DFT results

When hafnium silicate (space group F-43m) is calculated with GGA-PBE, the V/N is 23.8 Å3/atom. Experimentally, HfSiO4 (I41/amd) has a volume of 10.73 Å³/atom (diffraction).